DFT results

Crystal  Space group  Case  Method  Remark  Result  observed
rock-salt TiN  Fm-3m  +2.25% biaxial strain in the (001) plane, other dimensions held  optB88-vdW  -  density of states within about 0.2 eV of the Fermi level 0.466 states/eV per atom; mean Fermi velocity 6.460 10⁵ m/s; energy relative to the unstrained cell 19.77 meV/atom; mean in-plane stress, positive in tension 13.87 GPa  -
Ti2HfCN2  P3m1  -  PBEsol  -  density of states within about 0.2 eV of the Fermi level 0.354 states/eV per atom  -
AlB3N3P  P3m1  -  GW (G0W0@PBE)  -  computed smallest direct gap 2.469 eV  -
In3P2As  Cm  -3% biaxial strain in the (001) plane, other dimensions held  PBEsol  -  mean distance to the nearest neighbour 2.509 Å; shortest distance from P to its first shell of neighbours 2.493 Å; longest distance from P to its first shell of neighbours 2.528 Å  -
CoAg2NiAl4  I4mm  -  r2SCAN+rVV10  -  density of states within about 0.2 eV of the Fermi level 0.318 states/eV per atom  -
CsYGa4H4  #10  -  PBEsol  -  mean distance from the Y site to its 6 nearest neighbours 2.329 Å  -
SnHgBi4Te8  -  two-dimensional (2D) nanosheet  HSE06@PBE  doubtful  ionization energy 5.52 eV  -
AlInN2  R-3m  -  PBE  -  density 6.579 g/cm³; mean distance to the nearest neighbour 2.174 Å; lattice constant a 3.103 Å; lattice constant c 30.85 Å; mean distance from the Al site to its 6 nearest neighbours 2.120 Å  -
Rb2SbNbO6  #225  -  PBEsol  -  shear modulus (Hill average) 122.5 GPa; Young's modulus (Hill average) 297.6 GPa; elastic constant C11 370.2 GPa; elastic constant C12 75.21 GPa; elastic constant C44 108.2 GPa  -
PbCaSb4O12  #162  uniaxial [1-100] strain of -1%  PBEsol  -  volume 13.9 Å³/atom  -
In3Sn  #65  (010) plane strained biaxially by -1.5%  r2SCAN  -  volume 26.2 Å³/atom  -
27R-SiC  R3m  -  GFN1-xTB (tight binding)  -  volume 11.3 Å³/atom  volume = 10.34 Å³/atom (27-layer polytype, diffraction)